{"formula": "CsAuI4O12", "sg": "C2", "case": "neutral O monovacancy (site 4 of 6), 36-atom supercell", "experimental value": "undoped CsAuI4O12 (C2): band gap 2.6 eV", "xc": "DFT-HSE06", "theoretical widest gap near the Fermi level [eV]": 2.240, "theoretical gap between filled and empty levels [eV]": 2.240}
{"formula": "Mo4SSe3Te4", "sg": "P1", "case": "neutral Te monovacancy (site 2 of 4), 24-atom supercell", "xc": "DFT-HSE06", "theoretical widest gap near the Fermi level [eV]": 0.671, "theoretical gap between filled and empty levels [eV]": 0.671}
{"formula": "CaTiGeO5", "sg": "C2/c", "xc": "DFT-HSE06", "theoretical widest gap near the Fermi level [eV]": 4.516, "theoretical gap between filled and empty levels [eV]": 4.516}
{"formula": "Sb2AsSe2", "sg": "C2/m", "case": "Sb-site Bi (3-fold site), 1 out of 12", "xc": "HSE06+D3(BJ)", "theoretical widest gap near the Fermi level [eV]": 0.309, "theoretical gap between filled and empty levels [eV]": 0.309}
{"formula": "Ca3MgO4", "sg": "P4/mmm", "case": "neutral Ca monovacancy (site 2 of 2), 32-atom supercell", "xc": "DFT-PBEsol", "remark": "doubtful: the moment doesn't fit the electron count, so bands are partly filled on this k-mesh", "theoretical widest gap near the Fermi level [eV]": 3.828, "theoretical gap between filled and empty levels [eV]": 0.000}
{"formula": "TlAlI4", "sg": "P2_1/c", "case": "I-site Te (site 1 of 4), 1 out of 16", "xc": "DFT-HSE06", "theoretical widest gap near the Fermi level [eV]": 2.056, "theoretical gap between filled and empty levels [eV]": 1.623, "net spin moment of the cell [μB]": 1, "largest spin moment on one atom [μB]": 0.421}
{"formula": "Cd2ZnSe3", "sg": "P31m", "case": "Se-site As (next to 3 Cd and 1 Zn), 1 out of 18", "experimental value": "undoped Cd2ZnSe3 (alloy, P63mc): band gap 1.99 eV (295 K, photoluminescence)", "xc": "DFT-HSE06", "theoretical widest gap near the Fermi level [eV]": 1.122, "theoretical gap between filled and empty levels [eV]": 0.000, "net spin moment of the cell [μB]": 1, "largest spin moment on one atom [μB]": 0.254}
{"formula": "Ruddlesden-Popper Sr2TiO4", "sg": "I4/mmm", "experimental value": "band gap 3.52 eV (powder, 295 K, diffuse reflectance)", "xc": "DFT-PBEsol", "theoretical widest gap near the Fermi level [eV]": 2.006, "theoretical gap between filled and empty levels [eV]": 2.006}
{"formula": "VB2F8", "sg": "C2/m", "xc": "rVV10", "theoretical widest gap near the Fermi level [eV]": 1.803, "theoretical gap between filled and empty levels [eV]": 1.803}
{"formula": "β-Si3N4", "sg": "P6_3/m", "case": "Si-site Mn, 1 out of 18", "experimental value": "undoped Si3N4 (amorphous): band gap 5.0 eV (approximate value)", "xc": "r²SCAN+rVV10", "remark": "doubtful", "theoretical widest gap near the Fermi level [eV]": 1.698}
{"formula": "BaSn3O4", "sg": "P-62c", "xc": "DFT-HSE06", "theoretical widest gap near the Fermi level [eV]": 2.579, "theoretical gap between filled and empty levels [eV]": 2.579}
{"formula": "antifluorite Mg2C", "case": "C-site Cl, 1 out of 16", "xc": "DFT-HSE06", "theoretical widest gap near the Fermi level [eV]": 1.006, "theoretical gap between filled and empty levels [eV]": 0.000}